Simulation summary

When SnSe2O6 [Pa-3, cubic] (-1.5% uniaxial strain along [001]) is calculated with GGA-PBEsol, the calculated direct band gap is 2.965 eV.

We ran PET-MAD-S 1.6 (machine-learned potential) on Nb2AlC MAX phase [P63/mmc] (at 3 GPa) (remark: without LO-TO splitting) and found that its maximum zone-center phonon frequency (no LO-TO splitting) is 627 cm-1.

We ran LAK on TaSi5C6 [P3m1, trigonal] (-0.8% biaxial strain in the (11-20) plane) and found that its density of states within about 0.4 eV of the Fermi energy is 0.140 states/eV per atom.

When Li2BiNbSe6 [P4/m, tetragonal] (at 1 GPa) is calculated with GGA-PBEsol, the atomic volume is 24.9 A^3/atom.

When GaBNP [P-6m2, hexagonal] (+2.4% uniaxial strain along [11-20]) is calculated with PBE+D3(BJ), the atomic volume is 15.1 A^3/atom.

When zinc-blende GaP [F-43m, cubic] is calculated with GGA-PBE (remark: without LO-TO splitting), the maximum zone-center phonon frequency (no LO-TO splitting) is 345 cm-1. In the lab, it shows a highest zone-centre phonon of 365 cm⁻¹ (zincblende, quoted experimental phonon frequency).

We ran PET-OMat-S (machine-learned potential) on B2NSb [P-6m2] (remark: doubtful: it includes the strain energy of another functional's geometry) and found that its formation energy from the elements is 1.62 eV/atom.

When RbFeCl3 [P63/mmc, hexagonal] (-2% biaxial strain in the (0001) plane) is calculated with r²SCAN, the net spin moment is 0.80 μ_B/atom.

We ran GGA-PBE on Ni4GeSi3 [R3, rhombohedral] (-3.6% biaxial strain in the (0001) plane) and found that its atomic volume is 11.7 A^3/atom.

We ran RPBE on NaSrP [P-62m] and found that its calculated band gap is 1.22 eV.

When PdNi [R-3m, rhombohedral] (+0.75% biaxial strain in the (0001) plane) is calculated with GGA-PBE, the atomic volume is 13.5 A^3/atom.

When CuIn [R-3m, rhombohedral] is calculated with GGA-PBE, the density of states within about 0.2 eV of the Fermi energy is 0.374 states/eV per atom.

We ran SevenNet-l3i5 (machine-learned potential) on Ga3ScO6 [R3, rhombohedral] and found that its atomic volume is 10.5 A^3/atom.

When Mg3Cd3SeTe5 [P3m1] (+3.6% biaxial strain in the (10-10) plane, other dimensions held) is calculated with r²SCAN, the reciprocal of the direction-averaged inverse hole effective mass is 0.363 m_0, the total energy per atom referenced to zero strain is 22.23 meV per atom and the average in-plane stress (tensile positive) is 2.856 GPa.

When GaB4P5 [Cm, monoclinic] is calculated with PBE+D3 (remark: doubtful), the reciprocal of the direction-averaged inverse hole effective mass is 0.317 m_0.

When PtAl3 [P2/m, monoclinic] is calculated with LAK, the density of states within about 0.2 eV of the Fermi energy is 0.261 states/eV per atom and the mean Fermi velocity ⟨vF⟩ is 6.982 10⁵ m/s.

When Si3Ge3N8 [Pm, monoclinic] is calculated with MACE-MPA-0 (machine-learned potential), the formation energy from the elements is -0.63 eV/atom.

We ran AM05 on rock-salt SrS [Fm-3m, cubic] and found that its atomic volume is 27.0 A^3/atom. In the lab, it shows a volume of 27.27 Å³/atom (diffraction).

When CsCl-type MgPd [Pm-3m] is calculated with GGA-PBE, the ρ is 6.700 g/cm3, the mean nearest-neighbor separation is 2.761 Å, the unit-cell parameter a is 3.188 Å and the ⟨d⟩ from the Pd site to its 8 NNs is 2.761 Å. When it is measured, a = 3.17 Å (B2).

We ran rSCAN on TiV3O8 [Cm] (-3.6% biaxial strain in the (001) plane, other dimensions held) and found that its density of states within about 0.4 eV of the Fermi energy is 0.250 states/eV per atom, its degree of spin polarisation around EF is 99.53 % and its largest local magnetic moment (spin contribution) is 1.179 Bohr magnetons.

When La2ScAlO6 [P4/mmm, tetragonal] (at 3 GPa) is calculated with GGA-PBEsol, the atomic volume is 11.7 A^3/atom.

We ran AM05 on CaAl2 [I4/mmm, tetragonal] and found that its atomic volume is 21.4 A^3/atom. When CaAl2 (Fd-3m) is measured, the volume is 21.49 Å³/atom (diffraction).

We ran GGA-PBEsol on BiPd [P63/mmc] and found that its unit-cell parameter a is 4.253 Å, its lattice constant c is 5.648 Å, its ρ is 11.84 g/cm3 and its mean nearest-neighbor separation is 2.828 Å. Experiment gives it a = 4.23, c = 5.69 Å (sobolevskite) and a density of 11.88 g/cm³ (sobolevskite, X-ray density).

We ran GGA-PBEsol on GeSe2 [I-42d, tetragonal] (+4.5% uniaxial strain along [001]) and found that its atomic volume is 26.8 A^3/atom.